{"formula": "Ga2PSb", "sg": "P3m1", "xc": "LDA (VWN)", "electronic density of states near the Fermi level (within about 0.2 eV) [states/eV per atom]": 0.057}
{"formula": "NbMoAs4 (niobium molybdenum arsenide)", "sg": "Cm, #8", "case": "+2.4% uniaxial strain along [010]", "xc": "GGA-PBE", "electronic density of states near the Fermi level (within about 0.2 eV) [states/eV per atom]": 0.502, "strain energy [meV per atom]": 4.543, "σ (uniaxial, tension positive) [GPa]": 3.235}
{"formula": "Ge2SbGaTe5", "sg": "P3m1, #156", "case": "-2% biaxial strain in the (0001) plane", "xc": "rev-vdW-DF2", "electronic density of states near the Fermi level (within about 0.2 eV) [states/eV per atom]": 0.347, "strain energy [meV per atom]": 5.419, "average in-plane normal stress (+ tensile, − compressive) [GPa]": -1.487}
{"formula": "NbCd3 intermetallic", "sg": "Pm-3m, #221", "xc": "r²SCAN", "electronic density of states near the Fermi level (within about 0.2 eV) [states/eV per atom]": 0.409, "average band velocity magnitude at E_F [10⁵ m/s]": 4.966, "VRH shear modulus G [GPa]": 52.57, "Young's modulus (Voigt–Reuss–Hill average) [GPa]": 135.4, "elastic tensor component C11 [GPa]": 155.2, "elastic tensor component C12 [GPa]": 82.15}
{"formula": "MoSiC2", "sg": "P63mc, #186", "xc": "GGA-PBEsol", "electronic density of states near the Fermi level (within about 0.2 eV) [states/eV per atom]": 0.443}
{"formula": "Sn2CdSeTe2", "sg": "P3m1", "case": "on the lattice of Sn2GeSeTe2", "xc": "GGA-PBE", "remark": "doubtful", "electronic density of states near the Fermi level (within about 0.2 eV) [states/eV per atom]": 0.088}
{"formula": "ordered Ta0.5Nb0.5HfGe2", "sg": "Pmmm, #47", "case": "-1.2% biaxial strain in the (001) plane", "xc": "PBE+D3(BJ)", "electronic density of states near the Fermi level (within about 0.2 eV) [states/eV per atom]": 0.453, "strain energy [meV per atom]": 2.775, "average in-plane normal stress (+ tensile, − compressive) [GPa]": -2.172}
{"formula": "PtNi3SiGe3", "sg": "Pm", "case": "-1.6% biaxial strain in the (001) plane", "xc": "GGA-PBE", "electronic density of states near the Fermi level (within about 0.2 eV) [states/eV per atom]": 0.335}
{"formula": "ScB3N4", "sg": "Pmm2", "xc": "rev-vdW-DF2", "remark": "doubtful", "electronic density of states near the Fermi level (within about 0.2 eV) [states/eV per atom]": 0.077}
{"formula": "SnSi3CGe3", "sg": "Pm", "case": "+2% biaxial strain in the (001) plane", "xc": "r²SCAN", "electronic density of states near the Fermi level (within about 0.2 eV) [states/eV per atom]": 0.114, "strain energy [meV per atom]": 8.220, "average in-plane normal stress (+ tensile, − compressive) [GPa]": 3.296}
{"formula": "HfCoGa intermetallic", "sg": "P-62m, #189", "xc": "rSCAN", "electronic density of states near the Fermi level (within about 0.2 eV) [states/eV per atom]": 0.633}
{"formula": "Bi2ScS4I", "sg": "P4/mmm, #123", "xc": "LDA", "electronic density of states near the Fermi level (within about 0.2 eV) [states/eV per atom]": 0.158}
{"formula": "CoPt2Al2 intermetallic", "sg": "Imm2, #44", "xc": "GGA-PBE", "electronic density of states near the Fermi level (within about 0.2 eV) [states/eV per atom]": 0.650}
{"formula": "Cu", "sg": "Fm-3m", "xc": "GGA-PBE", "electronic density of states near the Fermi level (within about 0.2 eV) [states/eV per atom]": 0.304, "average band velocity magnitude at E_F [10⁵ m/s]": 10.91, "VRH shear modulus G [GPa]": 50.56, "Young's modulus (Voigt–Reuss–Hill average) [GPa]": 135.3, "elastic tensor component C11 [GPa]": 173.8, "elastic tensor component C12 [GPa]": 121.7, "lab value": "shear modulus = 48 GPa (polycrystal, 293 K), Young's modulus = 130 GPa (fcc, 298 K), C11 = 168 GPa (fcc, single crystal, 298 K), C12 = 123 GPa (fcc, single crystal, 298 K)"}
{"formula": "Y3TiO6 (yttrium titanium oxide)", "sg": "P-62m, #189", "case": "+1.5% biaxial strain in the (0001) plane", "xc": "LDA", "electronic density of states near the Fermi level (within about 0.2 eV) [states/eV per atom]": 0.456, "spin polarisation near the Fermi level [%]": 63.73, "largest on-site spin moment [μ_B]": 0.633}
{"formula": "Nd2ZnTiO6 (neodymium zinc titanium oxide)", "sg": "P4/mmm, #123", "case": "at 15 GPa", "xc": "revTPSS", "remark": "doubtful: the cells may be in different spin or electronic states, so their differences needn't come from the stated change", "electronic density of states near the Fermi level (within about 0.2 eV) [states/eV per atom]": 1.409, "spin polarisation near the Fermi level [%]": 96.45, "largest on-site spin moment [μ_B]": 2.970}
{"formula": "AuInSn intermetallic", "sg": "Cm, #8", "case": "+2% biaxial strain in the (001) plane", "xc": "PW91", "electronic density of states near the Fermi level (within about 0.2 eV) [states/eV per atom]": 0.330}
{"formula": "Zr2Ti2NbN5 (zirconium titanium niobium nitride)", "sg": "C2/m, #12", "xc": "LDA (VWN)", "electronic density of states near the Fermi level (within about 0.2 eV) [states/eV per atom]": 0.395}
{"formula": "TaScGeO", "sg": "P-6m2, #187", "xc": "GGA-PBE", "electronic density of states near the Fermi level (within about 0.2 eV) [states/eV per atom]": 0.757}
{"formula": "FeSb2 (iron antimonide)", "sg": "Pnnm, #58", "xc": "GGA-PBE", "remark": "doubtful", "electronic density of states near the Fermi level (within about 0.2 eV) [states/eV per atom]": 0.372}
{"formula": "LiBe2Ge2 (lithium beryllium germanide)", "sg": "P4/nmm, #129", "xc": "PBE+D3", "remark": "doubtful", "electronic density of states near the Fermi level (within about 0.2 eV) [states/eV per atom]": 0.212}
{"formula": "D022 Al3Ti", "case": "+3% biaxial strain in the (001) plane", "xc": "GGA-PBEsol", "electronic density of states near the Fermi level (within about 0.2 eV) [states/eV per atom]": 0.532, "average band velocity magnitude at E_F [10⁵ m/s]": 3.972, "average in-plane normal stress (+ tensile, − compressive) [GPa]": 7.081}
{"formula": "NiAs-type TiS", "xc": "GGA-PBEsol", "electronic density of states near the Fermi level (within about 0.2 eV) [states/eV per atom]": 0.566}
{"formula": "SrMg", "sg": "Pm-3m", "case": "on the lattice of SrHg", "xc": "PBE+SOC", "electronic density of states near the Fermi level (within about 0.2 eV) [states/eV per atom]": 0.806, "average band velocity magnitude at E_F [10⁵ m/s]": 4.721}
{"formula": "Mn2PtPd intermetallic", "sg": "P4/mmm, #123", "xc": "r²SCAN", "remark": "not the ground state", "electronic density of states near the Fermi level (within about 0.2 eV) [states/eV per atom]": 0.449, "average band velocity magnitude at E_F [10⁵ m/s]": 6.909, "spin polarisation near the Fermi level [%]": -32.10, "largest on-site spin moment [μ_B]": 4.137, "lab value": "ordered moment = 4.093 μB (L1_0 (CuAu-I type), Pt/Pd disordered, for Mn, 296 K, neutron powder diffraction)"}
{"formula": "ordered W0.5Mo0.5", "sg": "R-3m, #166", "xc": "PW91", "electronic density of states near the Fermi level (within about 0.2 eV) [states/eV per atom]": 0.796, "average band velocity magnitude at E_F [10⁵ m/s]": 6.598}
{"formula": "CuFeOTe", "sg": "P4/nmm", "xc": "GGA-PBE", "electronic density of states near the Fermi level (within about 0.2 eV) [states/eV per atom]": 0.894, "spin polarisation near the Fermi level [%]": -56.32, "largest on-site spin moment [μ_B]": 3.096}
{"formula": "SbGa4As5", "sg": "Cm", "xc": "GGA-PBE", "electronic density of states near the Fermi level (within about 0.2 eV) [states/eV per atom]": 0.108}
{"formula": "rocksalt CdTe", "xc": "r²SCAN", "electronic density of states near the Fermi level (within about 0.2 eV) [states/eV per atom]": 0.343, "average band velocity magnitude at E_F [10⁵ m/s]": 5.022}
{"formula": "TiWAl6 intermetallic", "sg": "Cmmm, #65", "xc": "PBEsol+SOC", "electronic density of states near the Fermi level (within about 0.2 eV) [states/eV per atom]": 0.241}
{"formula": "B1 HoAs", "case": "+1.5% biaxial strain in the (110) plane", "xc": "GGA-PBE", "remark": "not the ground state; doubtful", "electronic density of states near the Fermi level (within about 0.2 eV) [states/eV per atom]": 8.543, "spin polarisation near the Fermi level [%]": -97.33}
{"formula": "Pt2PdIrSi4", "sg": "Pm", "xc": "revTPSS", "electronic density of states near the Fermi level (within about 0.2 eV) [states/eV per atom]": 0.235}